[DFT (r2SCAN)] BaCaBeSb2 (Cmc2_1), +0.8% equibiaxial strain in (100): total energy per atom referenced to zero strain = 0.861 meV per atom, average in-plane normal stress (+ tensile, − compressive) = 0.566 GPa
[DFT (r2SCAN)] CsNO2 (cesium nitrite) (Cm) (remark: doubtful): effective mass of electrons = 5.80 mₑ
[SevenNet-0 (machine-learned potential)] MgYScPd2 (I-4m2): lowest optical-branch frequency at the BZ center (negative for an imaginary mode) = 54.58 cm⁻¹
[r2SCAN+rVV10+SOC] HgSnZn2Te4 (I-4): ΔHf = -0.23 eV atom⁻¹
[DFT (r2SCAN)] Ti3Mn2Fe (P4/mmm), -1.5% equibiaxial strain in (001) (remark: doubtful): lowest optical-branch frequency at the BZ center (negative for an imaginary mode) = 62.94 cm⁻¹
[hybrid DFT (HSE06)] GaAlBAs3 (P3m1), pressurized to 7.5 GPa: calculated bandgap energy = 1.31 eV
[DFT (PBEsol)] CaZnSn (P6_3mc), pressurized to 0.5 GPa: lowest optical-branch frequency at the BZ center (negative for an imaginary mode) = 90.89 cm⁻¹
[MACE-MPA-0 (machine-learned potential)] Ti4GaSnN2 (P-6m2) (remark: without LO-TO splitting): highest optical phonon frequency at Γ = 490 cm⁻¹
[HSE12s+SOC] BaCu4As2 (Cmmm): mean atomic volume = 19.1 A^3/atom [experiment: BaCu4As2 (R-3m): volume 18.09 Å³/atom (diffraction)]
[DFT (r2SCAN)] RbMgTlF4 (I4mm), constrained to the KMgTlF4 lattice: lowest optical-branch frequency at the BZ center (negative for an imaginary mode) = 60.85 cm⁻¹, mean high-frequency relative permittivity = 2.697, n∞ (orientational average) = 1.642, birefringence Δn (ne − no) = -0.052
[DFT (r2SCAN)] Ru3Zn (I4/mmm) (remark: doubtful): c-axis unscreened plasma energy = 3.769 eV
[rMS-RPBEl] VP4 (vanadium tetraphosphide) (C2/c) (remark: doubtful: it includes the strain energy of another functional's geometry): ΔHf = -0.33 eV atom⁻¹
[DFT (PBEsol)] ordered In0.4Al0.6As0.6P0.4 (Imm2) (remark: without LO-TO splitting): highest optical phonon frequency at Γ = 409 cm⁻¹
[r2SCAN+D3(BJ)-ATM] ordered In1.5Ga0.5O3 (R3): ΔHf = -1.90 eV atom⁻¹
[DFT (PBEsol)] Au2InSn (Pm): lowest optical-branch frequency at the BZ center (negative for an imaginary mode) = 32.06 cm⁻¹
[DFT-LDA] Cd3ZnSe4 (I-42m) (remark: without LO-TO splitting): highest optical phonon frequency at Γ = 219 cm⁻¹
[DFT (PBEsol)] CaSn2Sb (P4/mmm), ε_biax = -4.5% in the (001) plane, all other strains zero: lowest optical-branch frequency at the BZ center (negative for an imaginary mode) = 76.93 cm⁻¹
[GAM] Ba2CuSeO6 (Fm-3m) (remark: without LO-TO splitting): highest optical phonon frequency at Γ = 528 cm⁻¹
[hybrid DFT (HSE06)] Mn4CP (I422), constrained to the Mn4BC lattice: total magnetic moment per atom = 1.66 Bohr magnetons per atom
[BLYP] CaInCrF6 (P312) (remark: doubtful: it includes the strain energy of another functional's geometry): ΔHf = -3.03 eV atom⁻¹
[DFT-LDA] Lu2SSe2 (Immm) (remark: without LO-TO splitting): highest optical phonon frequency at Γ = 286 cm⁻¹
[TASK] Al3PAs2 (P3m1): effective mass of electrons = 0.38 mₑ
[PET-OMat-S (machine-learned potential)] SnPb4S2Se3 (Imm2): highest zone-center phonon frequency of the computed cell = 189.3 cm⁻¹
[DFT (r2SCAN)] γ''-NbNi3 (I4/mmm): mean atomic volume = 12.1 A^3/atom [experiment: volume 12.14 Å³/atom (diffraction)]
[DFT (PBEsol)] Ga2Al3PSb4 (R3m), +1.5% shear strain between [0001] and [11-20]: lowest optical-branch frequency at the BZ center (negative for an imaginary mode) = 35.72 cm⁻¹
[PET-OMat-S (machine-learned potential)] AlGaNAs (Pmc2_1): ΔHf = -0.45 eV atom⁻¹
[MACE-MPA-0 (machine-learned potential)] InGaTe2 (I4/mcm): lowest optical-branch frequency at the BZ center (negative for an imaginary mode) = -32.16 cm⁻¹
[DFT-LDA] Sc2CoAl8 (P4/mmm): mean atomic volume = 15.8 A^3/atom
[SG4] ordered SrSe0.5Te0.5 (P4/mmm): ΔE relative to R-3m = 26.00 meV per atom
[r2SCAN+D3(BJ)] Sn3TeSe5 (P3m1): ΔHf = -0.37 eV atom⁻¹
[HISS+SOC] ordered MoGe0.25Sn0.75 (P-6m2): calculated bandgap energy = 0.00 eV
[DFT (PBEsol)] Y3O (R-3c): e-ph resistivity at 300 K (I ∥ ab) = 111.2 μΩ-cm, phonon-limited resistivity along the c axis at 300 K = 34.02 μΩ-cm, EPC constant λ = 0.409, electron mean free path (EMFP) at 300 K = 2.901 nm